When the (100) surface of Sc3GeN (space group P4/mbm) (6.1 Å film) is calculated with DFT-PBEsol, the surface energy is 1.52 J/m2.

We ran DFT-PBEsol on the (110) face of AlCuNi (space group #107) (film thickness 6.2 Å) and found that its density of states within about 0.2 eV of the Fermi level is 0.429 states/eV per atom.

When the (100) surface of K2CdCl4 (space group C2/m) (17.2 Å film) is calculated with DFT-HSE06, the mean distance to the nearest neighbour is 2.775 Å, the distance between the film's outermost nuclei is 15.10 Å and the shortest distance between two atoms is 2.581 Å.

When NiAsO$_{4}$ (space group #109) is calculated with PBEsol+SOC, the net magnetic moment is 0.16 μB/atom.

We ran PBEsol+DMFT on the (010) face of TiZr$_{2}$C$_{2}$ (space group #12) (film thickness 4.7 Å) and found that its largest lasting moment of a d shell in the paramagnet is 0.113 μB, its largest instantaneous moment of a d shell is 1.544 μB and its mass enhancement of the quasiparticles is 1.054.

When Hf$_{La}$ in PtLaAs (space group #187) (substituted fraction x = 1/12) is calculated with PET-MAD-S 1.6 (machine-learned potential), the substitution energy is 1.64 eV.

As measured, Mo0.5W0.5Se2 (monolayer, P63/mmc) has an optical gap of 1.57 eV (monolayer, 300 K, photoluminescence). We ran HSEsol on neutral Mo$_{Se}$ (site 4 of 4) in MoWSe$_{4}$ (space group #160) (24 atoms/cell) and found that its calculated widest gap near the Fermi level is 0.900 eV, its calculated gap between filled and empty levels is 0.900 eV, its net spin moment of the cell is 2 μB and its largest spin moment on one atom is 2.025 μB.

When the (100) face of AuPd$_{3}$ (space group #139) (film thickness 9.8 Å) is calculated with MACE-MPA-0 (machine-learned potential), the surface energy is 1.43 J/m2.

We ran OFR2 on enargite-type copper selenophosphate and found that its calculated gap between filled and empty levels is 0.119 eV.

We ran DFT-PBEsol on the (010) surface of MgRh2Zn3 (space group P21/m) (8.1 Å film) and found that its work function is 4.36 eV.

We ran DFT-HSE06 on the (11$\bar{2}$0) face of Ga$_{2}$Cu$_{2}$ScY (space group #164) (film thickness 4.2 Å) and found that its work function is 3.82 eV.

When the (10-10) surface of TiPdAl (space group P63/mmc) (3.8 Å film) is calculated with MS-B86bl, the density of states within about 0.2 eV of the Fermi level is 1.266 states/eV per atom.